Simulation summary

## GeSi2C2Sn in #8
DFT-PBE results
shortest interatomic distance: 1.899 angstrom

## TiO2 (titanium dioxide) in #227, Cl_O, 1 out of 16
DFT-PBEsol results
remark: doubtful: the moment doesn't fit the electron count, so bands are partly filled on this k-mesh
net spin magnetic moment per cell: 0.826 Bohr magnetons
maximum local spin moment: 0.223 Bohr magnetons

## AlB5N6 in #8
optB88-vdW results
calculated largest gap near EF: 2.328 eV
calculated electronic gap between occupied and empty levels: 2.328 eV

## Mo2S2SeTe in #156, V_Te^{0}, 24-atom cell, chemical potentials of the pure elements
rSCAN results
remark: doubtful: it includes the strain energy of another functional's geometry
ΔEf: 1.56 eV

## Co3Ni2Cu in P-3m1
PET-OMat-S (machine-learned potential) results
bulk elastic modulus: 176 GPa

## W2Se3S in Cm, sheet, 2 layers
RPBE results
remark: doubtful
CBM depth below vacuum: 3.91 eV

## HfVN2 in P-6m2, (11-20) surface, 8.8 Å film
DFT-PBE results
electron work function: 3.77 eV

## CsCaBr3 (cesium calcium bromide) in #194, (10-10) surface plane, slab thickness = 20.0 Å
DFT-r2SCAN results
VBM depth below vacuum: 6.39 eV

## GeSi5 in #156, In_Si (site 4 of 10), 10% In doping
DFT-PBE results
lattice parameter a: 3.907 angstrom
lattice parameter c: 19.95 angstrom
⟨dNN⟩ (dopant site, 4-fold coordination): 2.623 angstrom
relative change in volume per atom: 4.643 %

## PtNiGeSi (110) in #99, slab thickness = 4.7 Å
DFT-PBEsol results
electron work function: 4.88 eV

## tetragonal zircon BVO
LAK results
volume per atom: 14.7 Å³/atom
experimental value: volume 14.63 Å³/atom (diffraction)

## YTaO4 (yttrium tantalate) in #4
DFT (LDA) results
remark: doubtful: it includes the strain energy of another functional's geometry
formation enthalpy: -3.72 eV atom⁻¹
experimental value: YTaO4 (M' monoclinic, P2/c): formation enthalpy -2067 kJ/mol (powder, 298 K, oxide melt solution calorimetry with literature oxide enthalpies)

## CSi5N8 in I-4, neutral Si-on-C antisite, 56-atom cell, from the pure elements
AM05 results
remark: doubtful: it includes the strain energy of another functional's geometry
ΔEf: -5.32 eV

## Y2Sc2InGa2N7 in Imm2
DFT-PBEsol results
remark: doubtful: the cell and its end members may not have kept one structure
energy of mixing ΔE_mix (reference states: Y2Sc2In3N7 and Y2Sc2Ga3N7, both in space group Imm2): 1.970 meV/atom

## Ni3Sn (100) in #59, slab thickness = 8.6 Å
DFT-PBE results
surface energy γ: 1.37 J/m²

## Ru2Co5Ge2Si2 in P3m1
MS2 results
D(E) averaged from about 0.4 eV below to about 0.4 eV above EF: 0.699 states/eV per atom
spin polarization near the Fermi level: -14.89 %
maximum local spin moment: 1.775 Bohr magnetons